Simulation summary

monoclinic MnFe4Co3 [Pm], -0.5% strain applied along the [001] axis
functional: MEAM (force field)
volume per atom: 12 Å^3/atom

cubic perovskite CsCdF3, (111)-plane biaxial strain: +2%
functional: DFT (PBE)
volume per atom: 19 Å^3/atom

rhombohedral ordered ZnSe0.5Te0.5 [R-3m]
functional: MACE-MPA-0 (machine-learned potential)
volume per atom: 21 Å^3/atom

hexagonal Ta5Si3 [P6_3/mcm]
functional: MACE-MPA-0 (machine-learned potential)
volume per atom: 16 Å^3/atom
experimental value: Ta5Si3 (I4/mcm): volume 15.44 Å³/atom (diffraction)

cubic Sr3VO4 [Pm-3m]
functional: DFT (PBEsol)
volume per atom: 15 Å^3/atom

InB3N4 [Imm2], at 3 GPa
functional: DFT-LDA
volume per atom: 10 Å^3/atom

cubic AgCu2Sn [F-43m]
functional: PET-MAD-S 1.6 (machine-learned potential)
volume per atom: 16 Å^3/atom

trigonal CuI [P-3m1]
functional: r2SCAN+D3(BJ)
volume per atom: 26 Å^3/atom
experimental value: CuI (F-43m): volume 29.08 Å³/atom (diffraction)